Compound	Space group	Theory	Result	measured
GaCoFeTi	No. 216	DFT-r2SCAN	bulk modulus 214 GPa	-
RbK2OI	P4/mmm	DFT-r2SCAN	volume 31.4 Å³ per atom	-
RbPt2Te3	R-3m	r2SCAN+rVV10	volume 30.6 Å³ per atom	-
Rb4PtC16Cl6	Cm	r2SCAN+rVV10	bulk modulus 58 GPa	-
YGdN₂	No. 166	DFT-r2SCAN	shear modulus 121 GPa; Young's modulus 292 GPa	-
Eu₂TeCl₂	No. 164	r2SCAN+rVV10	formation energy -2.46 eV per atom	-
YMn4Al8	I4/mmm	DFT-PBE	formation energy -0.34 eV per atom	-
DyLiSb₂	No. 129	DFT-r2SCAN	formation energy -0.92 eV per atom	-
Ge₃As₄Te₂	No. 164	r2SCAN+rVV10	density 5.57 g/cm³; energy above competing phases 126 meV/atom; cohesive energy 3.19 eV/atom; states at Fermi level 0.19 per eV per atom	-
Cd₃Tl₄F₁₂	No. 166	DFT-r2SCAN	density 6.73 g/cm³; energy above competing phases 33 meV/atom; cohesive energy 3.36 eV/atom	-
BeIrLu	No. 194	DFT-r2SCAN	density 12.56 g/cm³; energy above competing phases 28 meV/atom; cohesive energy 5.82 eV/atom; states at Fermi level 0.49 per eV per atom	-
MgS (magnesium sulfide)	No. 194	DFT-r2SCAN	strongest infrared line 334 cm⁻¹; strength of the strongest infrared line 514 km/mol per formula unit; strength per volume of all the infrared lines 21.65 km/mol per Å³; highest vibration at Γ, without the longitudinal shift 334 cm⁻¹	MgS (Fm-3m): highest zone-centre phonon 240 cm⁻¹ (infrared spectroscopy)
BaSb2O6	P63/mcm	DD-r2SCANH with spin-orbit coupling	theoretical band gap 6.33 eV	-
sulvanite copper niobium selenide	-	r2SCANh	formation energy -0.66 eV per atom	-
HgAu2Se2	C2/m	HSE06+D3	theoretical least direct gap 1.41 eV; density 10.42 g/cm³; energy above competing phases 39 meV/atom	-
spinel zinc chromite	-	DFT-r2SCAN	net magnetic moment 0.00 μB per atom	-
RbCdSb	P4/nmm	r2SCAN+rVV10	energy given off on taking up O2 5.24 eV per molecule; mass that the first step takes up as O2 5.0 %	-
ZrBeB	P63/mmc	DFT-r2SCAN	volume 11.7 Å³ per atom	-
TlVHBr2	Cmcm	r2SCAN+U+rVV10	formation energy -0.70 eV per atom	-
RbCuBr3	Pm-3m	r2SCAN+rVV10	bulk modulus 39 GPa	-
H₃O₁₁V₄	No. 7	r2SCAN+U	net magnetic moment 0.00 μB per atom	-
AlAsO₄ (aluminum arsenate)	No. 20	DFT-HSE06	theoretical least direct gap 6.22 eV	-
HP₂O₂F₃	No. 2	r2SCAN+D4	volume 14.6 Å³ per atom	-
Bi₂AuNa₆	No. 193	DFT-r2SCAN	volume 26.8 Å³ per atom	-
ScSbTe₃	No. 160	r2SCAN+D4	net magnetic moment 0.00 μB per atom	-
ZnV₂Zr₃Sb₃	No. 193	DFT-PBE	density 7.73 g/cm³; energy above competing phases 137 meV/atom; cohesive energy 4.67 eV/atom; states at Fermi level 0.85 per eV per atom	-
Cr5B3	I4/mcm	DFT-PBE	shear modulus 197 GPa; Young's modulus 483 GPa	-
TiHf₂ScN₅	No. 8	DFT-r2SCAN	volume 12.2 Å³ per atom	-
K2ZnPdF6	Fm-3m	DFT-HSE06	theoretical least direct gap 3.48 eV	-
normal spinel magnesium orthotitanate	-	DFT-HSE06	theoretical band gap 6.40 eV	-
SBrF₆B	No. 8	r2SCAN+D4	formation energy -2.08 eV per atom	-
AgLuTe2	P3m1	DFT-HSE06	theoretical band gap 1.86 eV	-